Cu6Be7 (R-3m) was studied in r²SCAN, where its formation energy equals -0.11 eV/atom. The (13$\bar{1}$) facet of Ag$_2$AuGe$_2$Si$_3$P$_6$ (Cm, No. 8) was studied in r²SCAN (remark: may be polar), where its surface energy equals 1.00 J/m2. Within r2SCANh, the strontium lanthanum bismuth telluride SrLaBiTe (P4/mmm, No. 123) is found to have a calculated least direct gap of 0.48 eV, a density of 6.30 g/cm³ and an energy above competing phases of 42 meV/atom. Within r2SCAN+rVV10, the strontium bismuth fluoride Sr$_2$BiF$_2$ (I4/mmm, No. 139) is found to have a magnetic moment of 0.00 μB/atom. Within r²SCAN, the (010) facet of Gd-Mn-Ni-Cu compound GdMnNi$_2$Cu$_2$ (Imm2, No. 44) is found to have a surface energy of 1.64 J/m2. Within r²SCAN, the cadmium vanadium oxide CdV$_2$O$_6$ (C2/m, No. 12) is found to have a shear modulus of 29 GPa and a Young's modulus of 70 GPa. GeS (R$\bar{3}$m, No. 166) (temperature: 300, bands: hse06, carriers: holes, doping: 19) was studied in AMSET without the carriers' screening of phonons (r2SCAN's bands fitted to HSE06's, with spin-orbit coupling), where its mobility of holes at 300 K by AMSET equals 74 cm²/(V s), its mobility of holes at 300 K by AMSET along the second-best axis equals 74 cm²/(V s), its share of polar phonons in the pure crystal's scattering of holes at 300 K equals 67 %, its rate at which polar phonons scatter holes in the pure crystal at 300 K equals 26.7 per ps, its mobility with 10¹⁹ holes per cm³ at 300 K by AMSET equals 47 cm²/(V s) and its conductivity with 10¹⁹ holes per cm³ at 300 K by AMSET equals 75 S/cm. As measured, GeS (orthorhombic, Pnma) has a hole mobility of 90 cm²/(V s). Within strained cells' stresses (r2SCAN), MgIn2SnO6 (R3) (temperature: 300, bands: hse06, carriers: electrons, doping: 19) is found to have a longitudinal modulus, as AMSET was given it of 276 GPa. Within r²SCAN, the lanthanum bismuth oxide LaBiO$_4$ (Cmc2$_1$, No. 36) is found to have a density of 7.59 g/cm³, an energy above competing phases of 47 meV/atom and a cohesive energy of 5.06 eV/atom. the yttrium tantalum boride YTaB$_4$ (P6/mmm, No. 191) was studied in r²SCAN, where its formation energy equals -0.79 eV/atom. Within r²SCAN, Nb$_4$SiSb$_2$ (I4/mcm, No. 140) is found to have a bulk modulus of 131 GPa. Ni$_8$Mn$_4$OS$_{11}$ (P6$_3$mc, No. 186) was studied in r²SCAN, where its density equals 5.01 g/cm³, its energy above competing phases equals 57 meV/atom and its cohesive energy equals 4.28 eV/atom. Within G0W0 from r2SCAN, the Mg-Ga compound MgGa$_3$ (Pm$\bar{3}$m, No. 221) is found to have a lifetime of electrons at 2 eV by G0W0 of 12.2 fs, an inelastic mean free path of electrons at 2 eV by G0W0 of 18.9 nm, an inelastic mean free path of electrons at 5 eV by G0W0 of 4.0 nm, a lifetime of holes at 2 eV by G0W0 of 10.8 fs and an inelastic mean free path of holes at 2 eV by G0W0 of 14.2 nm. Within r2SCAN+U, LiFe$_2$AlRh$_2$O$_8$ (P4$_3$2$_1$2, No. 96) is found to have a bulk modulus of 188 GPa. Within r²SCAN, the silver manganese oxide Ag$_4$Mn$_3$O$_8$ (P4$_1$32, No. 213) is found to have a density of 6.56 g/cm³, an energy above competing phases of 57 meV/atom and a cohesive energy of 4.16 eV/atom. SiP$_4$SeCl$_2$ (P2$_1$/c, No. 14) was studied in r2SCAN+rVV10, where its formation energy equals -0.52 eV/atom. 1T-TaSe2 (P-3m1) was studied in optB86b-vdW, where its volume equals 21.8 Å³/atom. Measurements on TaSe2 (P63/mmc) find a volume of 21.75 Å³/atom (diffraction). The (100) facet of lanthanum magnesium antimonide LaMgSb$_2$ (Pbcm, No. 57) was studied in r2SCAN+rVV10, where its surface energy equals 0.70 J/m2. the lithium titanium molybdenum oxide LiTiMoO$_4$ (P4$_1$22, No. 91) was studied in r2SCAN+U, where its formation energy equals -2.62 eV/atom. InAlF6 (R-3) was studied in r²SCAN, where its formation energy equals -3.34 eV/atom. Within r2SCAN+rVV10, NaYCd$_2$Te$_2$Se$_2$ (P$\bar{3}$m1, No. 164) is found to have a shear modulus of 15 GPa and a Young's modulus of 41 GPa. Within HSE, Li$_4$Mg$_{12}$Al$_4$SiAs$_{12}$ (I23, No. 197) is found to have a volume of 19.9 Å³/atom. CuBe3GaO5 (P3m1) was studied in r²SCAN, where its static dielectric constant equals 8.9. the tungsten iridium boride W$_3$IrB$_3$ (Cmcm, No. 63) was studied in r²SCAN, where its reflectance at 58.4 nm by TDDFT equals 35.9 %, its reflectance at 30.4 nm by TDDFT equals 0.48 %, its depth of absorption at 58.4 nm by TDDFT equals 5.1 nm and its depth of absorption at 30.4 nm by TDDFT equals 18.4 nm. K$_2$NaAgAl$_4$S$_8$ (P2$_1$/c, No. 14) was studied in HSE, where its calculated band gap equals 3.87 eV. Fe5Ir3 (Cmmm) was studied in r2SCAN, with independent particles, where its film's extinction coefficient k at 193 nm equals 1.94, its film's refractive index n at 193 nm equals 1.20 and its thickness for an optical density of 3 at 193 nm equals 57 nm. Mg3GeN (Pm-3m) was studied in r²SCAN, where its formation energy equals -0.52 eV/atom. TlPb$_6$BiNiSi$_6$O$_{21}$ (R32, No. 155) was studied in HSE, where its calculated least direct gap equals 3.54 eV. Within r2SCAN+rVV10, FeSbSe (P21/c) is found to have a volume of 17.8 Å³/atom. Within r²SCAN, the lithium nickel oxide LiNi$_{12}$O$_{13}$ (R$\bar{3}$, No. 148) is found to have a largest atomic moment of 1.55 μB, a magnetisation of 0.00 T, a size of the spin polarisation at Fermi level of 0.00 % and a lead of parallel spins over the best other order of -115 meV per magnetic atom. the Rb-Ca-Sn compound Rb$_2$CaSn (P6$_3$/mmc, No. 194) was studied in HSE06+D3, where its density equals 3.27 g/cm³ and its energy above competing phases equals 131 meV/atom. Ti2NbWC4 (P2/m) was studied in r²SCAN, where its resistivity at 300 K of a square wire 8 nm wide in r2SCAN equals 43.2 μΩ cm.